r2SCAN meta-GGA gives a two-dimensional (2D) nanosheet of boron nitride [P$\bar{6}$m2] (1 layer thick) (remark: doubtful: it includes the strain energy of another functional's geometry) an energy of cleavage of 0.10 J m-2.

When HfO2 (monoclinic, P21/c) is measured, the band gap is 5.7 eV. AM05 predicts that HfO2 [Pca21] has a calculated energy gap of 4.29 eV.

DFT-LDA predicts that a two-dimensional (2D) nanosheet of BiSbSeTe$_{2}$ [R3m] (3 layers thick) has a calculated energy gap of 0.25 eV.

DFT-LDA predicts that BiSbSe$_{2}$I$_{2}$ [Pmc2$_{1}$] (remark: doubtful) has a m$_{h}$* (harmonic average over directions) of 0.550 mₑ.

PBE+D3(BJ) predicts that the (010) surface of Ga$_{2}$AlAs$_{3}$ [Imm2] (film thickness 18.1 Å) (remark: doubtful: it includes the strain energy of another functional's geometry) has a surface energy per unit area of 0.80 J m-2.

DFT (PBEsol) gives Si substituting for P in wurtzite BP [P63mc] (1 in 18) a substitutional energy of 1.58 eV.

r2SCAN meta-GGA gives Co$_{4}$Si$_{3}$Ge [R3] a CoSi–CoGe mixing energy (P213 endmembers as reference) of 20.84 meV/atom.

DFT-LDA gives a Ta-on-Nb substitution (next to 4 C and 1 N) in Nb$_{2}$Cr$_{2}$CN [P4mm] (sublattice concentration 1/8) (remark: doubtful: it includes the strain energy of another functional's geometry) a substitutional energy of -0.28 eV.

PBE+D3(BJ) predicts that a P-on-Te substitution (site 1 of 6) in Bi$_{3}$SbTe$_{6}$ [P1] (sublattice concentration 1/18) has a unit-cell parameter a of 4.343 Å, a length of lattice vector b of 7.443 Å, a lattice parameter c of 10.31 Å, an avg. dopant–NN distance (3 neighbors) of 2.745 Å and a lattice volume change on a per-atom basis of -2.603 %.

PBE+D3(BJ) gives a two-dimensional (2D) nanosheet of 3R-MoSSe (1 layer thick) (remark: doubtful) an electron effective mass m* of 0.55 mₑ.

PBE+D3(BJ) predicts that a sheet of Ga2SeS [P3m1] (4 layers) has an average nearest-neighbour interatomic distance of 2.418 Å, a thickness excluding van der Waals radii of 28.13 Å and an average spacing between adjacent layers of 7.768 Å.

DFT (PBEsol) predicts that PdPtSn$_{8}$ [C222] (remark: doubtful) has an average DOS within approximately ±0.4 eV of the Fermi level of 0.417 states/eV per atom.

PET-MAD-S 1.6 (machine-learned potential) gives ZrSnS$_{4}$ [Imma] a ΔH$_{f}$ of -1.14 eV atom⁻¹.

In the lab, KSbO3 (R-3) shows a = 5.361, c = 18.211 Å (diffraction). r2SCAN meta-GGA gives KSbO3 [R-3] a unit-cell parameter a of 5.397 Å, a lattice parameter c of 18.30 Å, a mass density of 4.506 g cm⁻³, an average nearest-neighbour interatomic distance of 2.117 Å and a closest atom–atom distance of 1.998 Å.

Experimentally, C (P63/mmc) has a = 2.47, c = 6.724 Å (2H graphite, X-ray powder diffraction). r2SCAN+rVV10 predicts that graphite (carbon) [P6$_{3}$/mmc] has a unit-cell parameter a of 2.457 Å and a lattice parameter c of 6.673 Å.

MACE-MPA-0 (machine-learned potential) gives BaCu [P63/mmc] a ΔH$_{f}$ of -0.07 eV atom⁻¹.